formula & space group & case & experimental value & theory & remark & result \\
\hline
zinc-blende ZnS (1 1 0) surface & F$\bar{4}$3m & 3.9 Å thin film & - & DFT (LDA) & doubtful: it includes the strain energy of another functional's geometry & surface energy 0.51 J/m2 \\
monoclinic ordered Hf$_{0.5}$Ti$_{0.5}$Si$_{2}$ (0 0 1) surface & C2/m & 19.2 Å thin film & - & DFT (LDA) & - & density of states within about 0.2 eV of the Fermi level 0.283 states/eV per atom \\
TiMo5 & P2/m & (100) surface, 11.0 Å film & - & WC & - & work function 3.40 eV \\
rhombohedral TlInP$_{2}$ & R3m & - & - & r2SCAN0 & - & theoretical smallest direct gap 0.803 eV \\
trigonal Hf$_{4}$ZrTi$_{3}$S$_{16}$ & P$\bar{3}$m1 & neutral interstitial lithium atom, 24 atoms/cell & - & r2SCAN+D3(BJ) & doubtful & net spin moment of the cell 0.365 μB; largest spin moment on one atom 0.070 μB \\
cubic MoZn$_{7}$ & Fm$\bar{3}$m & neutral interstitial carbon atom, 32 atoms/cell & - & DFT-PBEsol & - & largest shift of a host atom 0.192 Å \\
nickel monosilicide (NiSi) & - & film, in (001) orientation,, approximately 11 Å thick & - & DFT-PBE & - & work function 4.47 eV \\
orthorhombic AuCuSb (0 1 0) surface & Pmm2 & 14.7 Å thin film & - & DFT (r2SCAN) & - & work function 4.67 eV \\
B20 PtAl (0 0 1) surface & P2$_{1}$3 & 9.7 Å thin film & - & DFT-PBE & - & work function 4.55 eV \\
tetragonal PdNiGe & P4/nmm & - & - & DFT (r2SCAN) & - & formation energy -0.44 eV/atom \\
monoclinic SnSiS$_{2}$Te$_{2}$ & Pm & isolated sheet, 3L & - & DFT (LDA) & - & density of states within about 0.2 eV of the Fermi level 0.399 states/eV per atom \\
orthorhombic WMoGe$_{2}$Si$_{2}$ & Amm2 & neutral germanium vacancy (next to 2 Ge, 2 Mo, 3 Si and 3 W), 36-atom supercell, elemental reference states & - & r2SCAN+SOC & doubtful: it includes the strain energy of another functional's geometry & formation energy 1.74 eV \\
β-gallium selenide & P6$_{3}$/mmc & - & band gap 2.0 eV & PBE+D3(BJ) & - & theoretical band gap 0.85 eV \\
fcc platinum (1 1 1) surface & - & 11.5 Å thin film & work function 5.7 eV (fcc, (111) face) & DFT-PBE & - & work function 5.70 eV \\
orthorhombic ordered Ga$_{0.2}$Al$_{0.8}$Sb (1 0 0) surface & Imm2 & 8.7 Å thin film & Ga0.2Al0.8Sb (alloy, F-43m): band gap 1.49 eV (300 K, cast ingot, p-type 8.6e17 to 2.8e18 cm-3, optical) & HSE06+D3(BJ) & - & theoretical band gap 1.27 eV \\
cubic CoCuAl (1 1 0) surface & F$\bar{4}$3m & 9.8 Å thin film & - & DFT-PBE & - & magnetic moment 0.32 μB/atom \\